Calculated properties

Formula & Space group & Case & Functional & Result & lab value \\
\hline
BiS2 & P63/mmc & - & r2SCAN+D3(BJ) & density 6.282 g cm⁻³; average nearest-neighbor distance 2.796 angstrom; lattice parameter a 3.864 angstrom; c-axis length 11.17 angstrom; minimum nearest-neighbour distance for Bi 2.796 angstrom & - \\
marcasite-type osmium diphosphide & - & - & PBEsol & density 9.591 g cm⁻³; average nearest-neighbor distance 2.275 angstrom; lattice parameter a 5.095 angstrom; b lattice parameter 5.888 angstrom; c-axis length 2.911 angstrom; average P-site bond length (6 nearest neighbors) 2.526 angstrom & density 9.531 g/cm³ (loellingite, 298 K), a = 5.101, b = 5.902, c = 2.918 Å (on the paper's own axes) \\
HfCo$_{2}$ & Fd$\bar{3}$m, #227 & ε$_{biax}$ = -1.5% in the (001) plane & PBEsol & density 12.79 g cm⁻³; average nearest-neighbor distance 2.503 angstrom; distance from cobalt to the closest atom in its first coordination shell 2.364 angstrom; first-shell Co bond distance (max.) 2.399 angstrom; strain perpendicular to the (001) plane 1.380 % & - \\
NbSn$_{2}$S$_{3}$Se$_{3}$ & P3m1, #156 & - & rev-vdW-DF2 & density 5.264 g cm⁻³; average nearest-neighbor distance 2.612 angstrom; lattice parameter a 3.657 angstrom; c-axis length 18.07 angstrom; average Nb-site bond length (6 nearest neighbors) 2.591 angstrom & - \\